## TiMn2GaN (P4/mmm)
DFT-r2SCAN results
ρ: 6.16 g/cm^3
energy above the convex hull of competing phases: 213 meV/atom
cohesive energy Ec: 4.43 eV/atom
density of states at the Fermi level: 0.62 per eV per atom

## Cl2 H1 Ti1 (C2/m, monoclinic), bands: r2scan
constrained RPA (on r2SCAN's bands without spin) results
on-site Coulomb repulsion U in the frontier d bands from constrained RPA: 4.5 eV
cRPA Hund's coupling J for the frontier d bands: 0.38 eV
U/W for the frontier d manifold in the constrained random-phase approximation: 1.05
ratio of the intersite electron-transfer energy cost to the hopping-induced orbital broadening: 2.23

## I3 Sb1 Sr2 (C2/m, monoclinic)
DFT-HSE06 results
calculated VBM–CBM gap: 1.31 eV

## 1144-type CsSrFe4As4
r2SCAN+rVV10 results
volume: 21.6 Å3/atom

## Br3 Cl6 Cs3 Mo2 (R3m, rhombohedral)
r2SCAN+U+rVV10 results
largest atom-resolved magnetic moment: 2.07 μB
magnetic polarization J: 0.00 T
FM stabilisation energy against the most favourable competing order: -30 meV per magnetic atom

## Ba2 O4 V1 (I4/mmm, tetragonal)
DFT-r2SCAN results
ρ: 6.09 g/cm^3
energy above the convex hull of competing phases: 29 meV/atom
cohesive energy Ec: 5.83 eV/atom

## As1 Pt1 Sb1 (Pmn2_1, orthorhombic)
r2SCAN+rVV10 results
volume: 21.0 Å3/atom

## Cr2 O6 U1 (P-31m, trigonal)
r2SCAN+U results
calculated lowest direct bandgap: 1.46 eV

## C15 NpFe2 (Fd-3m, cubic)
DFT-r2SCAN results
ρ: 12.27 g/cm^3
energy above the convex hull of competing phases: 16 meV/atom
cohesive energy Ec: 4.55 eV/atom
density of states at the Fermi level: 1.40 per eV per atom

## Cl2 O1 V2 (P-6m2, hexagonal)
r2SCAN+rVV10 results
formation energy per atom: -1.82 eV/atom

## Ba1 O6 Ra2 Te1 (R-3, rhombohedral)
DFT-r2SCAN results
calculated lowest direct bandgap: 4.17 eV

## Cu1 K1 Mn3 S4 (Cmme, orthorhombic)
DFT-PBE results
ρ: 3.16 g/cm^3
energy above the convex hull of competing phases: -7 meV/atom
cohesive energy Ec: 3.88 eV/atom

## Mo2 P3 V1 (P-6m2, hexagonal)
DFT-r2SCAN results
formation energy per atom: -0.76 eV/atom

## Si3 Ti2 Zr3 (P6_3/mcm, hexagonal)
DFT-PBE results
net spin moment: 0.00 μB/atom

## Ag3 Al14 Ca2 (R-3m, rhombohedral)
DFT-r2SCAN results
net spin moment: 0.00 μB/atom

## MnIn2 (P4/mmm)
DFT-r2SCAN results
ρ: 6.99 g/cm^3
cohesive energy Ec: 2.73 eV/atom
density of states at the Fermi level: 0.337 per eV per atom

## Pd1 S1 Ta5 W3 (P4/nmm, tetragonal)
DFT-PBE results
volume: 17.0 Å3/atom

## KLuSe2 (R-3m)
DFT-r2SCAN results
ρ: 5.53 g/cm^3
energy above the convex hull of competing phases: -189 meV/atom

## Ac1 Nb1 O4 (I4_1/a, tetragonal)
DFT-HSE06 results
calculated lowest direct bandgap: 6.06 eV

## Cu1 Li1 S1 (P4_2/mmc, tetragonal)
r2SCAN+rVV10 results
net spin moment: 0.00 μB/atom

## rock-salt SnSe (Fm-3m)
DFT-r2SCAN results
volume: 27.2 Å3/atom
lab value: volume 27.27 Å³/atom (diffraction)

## Mn2RuO4 (P41)
DFT-r2SCAN results
largest atom-resolved magnetic moment: 3.80 μB
magnetic polarization J: 0.00 T
FM stabilisation energy against the most favourable competing order: -29 meV per magnetic atom

## La3Ga (Pm-3m), (100) surface, another cut
DFT-r2SCAN results
E_surf: 0.79 J/m²

## Mn5 O9 Rb2 (P-3m1, trigonal)
r2SCAN+U results
calculated VBM–CBM gap: 0.74 eV